First-principles data

DFT (r2SCAN) predicts that a (10-13)-oriented surface of SnSiTe3 (space group P-31m, trigonal) has a work function Φ of 5.06 eV.

DFT (r2SCAN) gives Fe5Ge2 (space group C2/m, monoclinic) a total magnetic moment per atom of 1.87 μ_B/atom.

DFT (r2SCAN) gives a (011)-oriented surface of MnAl3 (space group P-1, triclinic) a work function Φ of 4.23 eV.

derived from r²SCAN and from diffusion Monte Carlo on cohesion (with LDA's fixed nodes) gives spinel magnesium thioaluminate a cohesive energy per unit volume from diffusion Monte Carlo of 0.229 eV/Å³.

r²SCAN+rVV10 predicts that SrIBr2 (space group C2/m, monoclinic) has a mean atomic volume of 41.4 Å³/atom.

DFT (r2SCAN) gives LiNi4Sb12 (space group Im-3, cubic) a mean atomic volume of 23.1 Å³/atom.

r²SCANh predicts that antifluorite rubidium(I) oxide has a mean atomic volume of 25.4 Å³/atom. Measurements on Rb2O (Fm-3m) find a volume of 25.52 Å³/atom (diffraction).

DFT (r2SCAN) predicts that the (100) surface of Sc3MgC4 (space group Immm) has a surface energy per unit area of 1.64 J m-2.